## FePt6Ni in P4/mmm, -1% biaxial strain in the (001) plane
SCAN+rVV10 results
magnetization M: 0.71 μ_B/atom

## Zr3NbAl2C2 in P3m1, -1% equibiaxial strain in (0001)
BEEF-vdW results
electronic density of states near the Fermi level (within about 0.2 eV): 0.375 states/eV per atom
elastic strain energy: 2.862 meV atom⁻¹
average of the two in-plane principal stresses (tension taken as positive): -2.874 GPa

## 1T-hafnium(IV) selenide in P-3m1
r2SCAN+D3(BJ) results
remark: without LO-TO splitting
highest-frequency Γ mode without LO–TO splitting: 223 1/cm

## Ta2MnSe4 in C2/m, ↑↑↓ spin order
DFT (r2SCAN) results
calculated bandgap energy: 0.00 eV

## LuBi3Mo4N12 in C2
DFT (PBEsol) results
CBM effective mass: 1.36 mₑ

## BeSiP2 in Amm2
DFT (r2SCAN) results
Debye temperature ΘD from the average sound velocity: 699.3 K

## LaTeSe2O in P4/nmm, +1.5% biaxial strain in the (001) plane
DFT (r2SCAN) results
strain component in the direction normal to (001): -0.940 %

## Cs2LiCrH6 in P-3m1, at the lattice parameters of Rb2LiCrH6
WC results
magnetization M: 0.30 μ_B/atom

## nickelous oxide in I4/mmm, ↑↑↓ spin order
rev-vdW-DF2 results
mean nearest-neighbour distance: 2.075 Å

## SnPb2Si13 in P-42m, +2.4% biaxial strain in the (001) plane
DFT (r2SCAN) results
a-axis lattice constant: 5.800 Å
unit cell dimension c: 11.20 Å
volumetric mass density: 3.958 g/cc
mean nearest-neighbour distance: 2.445 Å
minimum first-shell distance around Pb: 2.602 Å
longest Pb–X distance (X = first-shell neighbor): 2.623 Å

## Zr4FeNiBi2 in Pm
rVV10 results
enthalpy of formation: -0.27 eV/atom

## MgTaRh2 in Fm-3m
hybrid DFT (HSE06) results
V/N: 15.1 Å³ per atom

## Fe2OsB3 in R32
DFT (PBEsol) results
V/N: 8.8 Å³ per atom

## TaCr2Ga in P4/mmm
SCAN results
magnetization M: 0.95 μ_B/atom

## stannite Cu2CdGeSe4 in I-42m, -1.5% biaxial strain in the (100) plane
DFT (r2SCAN) results
elastic strain energy: 2.379 meV atom⁻¹
average of the two in-plane principal stresses (tension taken as positive): -1.046 GPa

## HfVO4 in P-42_1m
HSEsol results
magnetization M: 0.17 μ_B/atom

## C10H4N2S2 in P-1, -1% equibiaxial strain in (010)
rVV10 results
V/N: 12.1 Å³ per atom
measured: unstrained C10H4N2S2 (P-1): volume 12.78 Å³/atom (173 K, diffraction)

## Zr2TiMg3 in P4/mmm
hybrid DFT (HSE06) results
V/N: 20.7 Å³ per atom

## Pt6GaGe in I-42m, +1.6% equibiaxial strain in (001)
DFT (PBEsol) results
electronic density of states near the Fermi level (within about 0.2 eV): 0.521 states/eV per atom
elastic strain energy: 4.920 meV atom⁻¹
average of the two in-plane principal stresses (tension taken as positive): 3.369 GPa

## zinc germanium diphosphide in Aem2
DFT (r2SCAN) results
V/N: 20.0 Å³ per atom
measured: ZnGeP2 (I-42d): volume 20.05 Å³/atom (diffraction)

## HgAsP in P3m1
vdW-DF3-opt1 results
remark: without LO-TO splitting
highest-frequency Γ mode without LO–TO splitting: 411 1/cm

## YBiO2Te in P21/m, on the lattice of LaBiO2Te
DFT (PBEsol) results
mean nearest-neighbour distance: 2.429 Å
average nearest-neighbor distance at the 4-coordinate Y site: 2.237 Å

## MoIr in Pnma, -2% uniaxial strain parallel to [001]
DFT (r2SCAN) results
calculated bandgap energy: 0.00 eV
measured: unstrained MoIr (Pmma): band gap 0 eV (a metal, no gap)

## In2Ga3Al2P7 in R3m, -0.75% uniaxial strain parallel to [1-100]
hybrid DFT (HSE06) results
calculated smallest valence-to-conduction band gap at the same k-point: 1.966 eV